Calculated properties

compound & space group & case & method & remark & result & measured \\
\hline
Ge2Ga2Te5 & P-3m1 & on the lattice of Ge2Sc2Te5 & rev-vdW-DF2 & - & mean distance to the closest neighbouring atom 2.860 Å; average nearest-neighbor distance at the 6-coordinate Ga site 2.946 Å & - \\
cubic titanium germanide (TiGe) & F-43m, no. 216 & using the PbGe cell parameters & HSE06 & - & theoretical band gap 0.98 eV & - \\
monoclinic Se2 Te2 W1 Zr1 & P2/m, no. 10 & - & PBE+D3(BJ) & - & mean atomic volume 23.4 Å3/atom & - \\
hexagonal tantalum ruthenium nitride (TaRu2N3) & P-6m2, no. 187 & - & LDA & - & volumetric mass density 11.76 g cm⁻³; mean distance to the closest neighbouring atom 2.098 Å; length of lattice vector a 2.898 Å; lattice parameter c 8.255 Å; average nearest-neighbor distance at the 6-coordinate Ru site 2.203 Å & - \\
tetragonal potassium indium telluride (KInTe2) & I4/mcm, no. 140 & - & r2SCAN & - & volumetric mass density 4.819 g cm⁻³; mean distance to the closest neighbouring atom 3.049 Å; length of lattice vector a 8.735 Å; lattice parameter c 7.391 Å; average nearest-neighbor distance at the 10-coordinate K site 3.714 Å & a = 8.52, c = 7.39 Å (diffraction) \\
Mo2 S3 Se1 & - & two-dimensional crystal, isotropic in-plane strain of +1% & GLLB-SC & doubtful & orientationally averaged effective hole mass (harmonic average) 0.566 m_0 & - \\
orthorhombic Nb-Ru-Al compound Nb3Ru2Al7 & Fmmm, no. 69 & under biaxial strain of -1% in the (100) plane & r2SCAN & - & density of states N(E) averaged over approximately EF ± 0.4 eV 0.647 states/eV per atom; strain energy per atom 3.402 meV per atom; ⟨σ∥⟩ (tension positive) -3.245 GPa & - \\
Li8VO6 & R-3 & +1% biaxial strain in the (0001) plane & SCAN & - & magnetic moment per atom 0.07 μ_B/atom & - \\
rock salt calcium sulfide & - & - & HSE06@PBE & - & theoretical band gap 3.62 eV & band gap 4.52 eV (cubic, single crystal, indirect, optical absorption) \\
ScYTa2O8 & C2 & - & PBEsol & - & volumetric mass density 7.525 g cm⁻³; mean distance to the closest neighbouring atom 1.952 Å; length of lattice vector a 6.821 Å; unit cell dimension b 10.71 Å; lattice parameter c 4.981 Å; conventional unit-cell parameter β 130.8 deg & - \\
tetragonal potassium lithium zinc sulfide (KLiZnS2) & I-4m2, no. 119 & - & PBEsol & - & static relative permittivity 10.5 & - \\
orthorhombic C1 Mo2 N4 Nb3 & Amm2, no. 38 & under biaxial strain of +1.5% in the (001) plane & WC & - & mean atomic volume 10.7 Å3/atom & - \\
Sr4GeSeTe4 & R3m & - & PBEsol & - & ΔHf -1.40 eV/atom & - \\
zinc iodide (ZnI2) & - & two-dimensional crystal & r²SCAN+rVV10 & - & electron affinity χ 3.07 eV & - \\
trigonal manganese nickel oxide (Mn2NiO3) & P-3m1, no. 164 & uniaxial strain ∥ [0001]: -0.8% & PBE & - & max. atomic spin moment ms 4.017 μB & - \\
RhCoAl2 & P4/mmm & +0.75% uniaxial strain along [100] & PBE & - & mean atomic volume 12.7 Å3/atom & - \\